{"compound": "cubic BaSnO3", "space_group": "Pm-3m", "method": "PBEsol", "bulk modulus [GPa]": 151, "experimental value": "bulk modulus = 178 GPa (cubic perovskite, powder, high-pressure x-ray diffraction)"}
{"compound": "Rh2(TeO3)3", "space_group": "P63/m, No. 176", "method": "r2SCAN", "bulk modulus [GPa]": 35}
{"compound": "Pd3Cu", "space_group": "P-3m1, No. 164", "method": "r2SCAN", "bulk modulus [GPa]": 178}
{"compound": "Sc2WB3", "space_group": "Cmcm, No. 63", "method": "r2SCAN", "bulk modulus [GPa]": 188}
{"compound": "Bi2(SeO4)3", "space_group": "R-3, No. 148", "method": "r2SCAN", "bulk modulus [GPa]": 20}
{"compound": "Mn5CuSb3", "space_group": "P4/nmm", "method": "r2SCAN", "bulk modulus [GPa]": 50}
{"compound": "Sr6O5", "space_group": "P-1, No. 2", "method": "r2SCAN+rVV10", "bulk modulus [GPa]": 72}
{"compound": "Ba4Mn4MoO3(PO4)(P2O7)3", "space_group": "P1, No. 1", "method": "r2SCAN+U", "bulk modulus [GPa]": 63}
{"compound": "Mn3Si", "space_group": "P42/n, No. 86", "method": "r2SCAN", "bulk modulus [GPa]": 90}
{"compound": "Zr3NiPt2", "space_group": "Cmcm, No. 63", "method": "r2SCAN", "bulk modulus [GPa]": 166}
{"compound": "Ni13Ir8Si2B6", "space_group": "Fm-3m, No. 225", "method": "r2SCAN", "bulk modulus [GPa]": 279}
{"compound": "Sc6WC6", "space_group": "R-3, No. 148", "method": "r2SCAN", "bulk modulus [GPa]": 153}
{"compound": "Sr2CaF6", "space_group": "P3112, No. 151", "method": "r2SCAN+rVV10", "bulk modulus [GPa]": 82}
{"compound": "Hf2BP", "space_group": "P63/mmc, No. 194", "method": "r2SCAN", "bulk modulus [GPa]": 160}
{"compound": "Ir6ZnGa4Al", "space_group": "P4mm, No. 99", "method": "r2SCAN", "bulk modulus [GPa]": 246}
{"compound": "KSn2I4Br", "space_group": "P21/c, No. 14", "method": "r2SCAN", "bulk modulus [GPa]": 10}
{"compound": "CsPd14AgBS2", "space_group": "P1", "method": "r2SCAN", "bulk modulus [GPa]": 68}
{"compound": "NiTi3O8", "space_group": "Cmmm, No. 65", "method": "r2SCAN+U", "bulk modulus [GPa]": 234}
{"compound": "RuZn", "space_group": "P4/nmm, No. 129", "method": "LDA", "bulk modulus [GPa]": 200}
{"compound": "TiTaMo", "space_group": "Cm, No. 8", "method": "r2SCAN", "bulk modulus [GPa]": 176}
{"compound": "ScBS3", "space_group": "R-3, No. 148", "method": "r2SCAN", "bulk modulus [GPa]": 29}
{"compound": "HgMnAs4O12", "space_group": "P-31m, No. 162", "method": "r2SCAN+U", "bulk modulus [GPa]": 150}
{"compound": "CaO2", "space_group": "C2/c", "method": "r2SCAN+rVV10", "bulk modulus [GPa]": 102}
{"compound": "SiI2", "space_group": "Pnma, No. 62", "method": "r2SCAN+rVV10", "bulk modulus [GPa]": 13}
{"compound": "Na2SrLa2CdTe2O12", "space_group": "P1, No. 1", "method": "r2SCAN", "bulk modulus [GPa]": 94}
{"compound": "Sr5Nb2O10", "space_group": "C2, No. 5", "method": "r2SCAN", "bulk modulus [GPa]": 97}
{"compound": "NaAlSe2", "space_group": "I4/mcm, No. 140", "method": "r2SCAN+rVV10", "bulk modulus [GPa]": 35}
{"compound": "kravtsovite (PdAg2S)", "method": "r2SCAN", "bulk modulus [GPa]": 84}
{"compound": "Mg4NbRh4Zn", "space_group": "Cmmm, No. 65", "method": "r2SCAN", "bulk modulus [GPa]": 97}
{"compound": "TiSi2O6", "space_group": "P43212, No. 96", "method": "r2SCAN", "bulk modulus [GPa]": 7}
{"compound": "SrZr3N4", "space_group": "R-3m, No. 166", "method": "r2SCAN", "bulk modulus [GPa]": 205}
{"compound": "KNi2AlO6", "space_group": "R-3, No. 148", "method": "r2SCAN+U", "bulk modulus [GPa]": 76}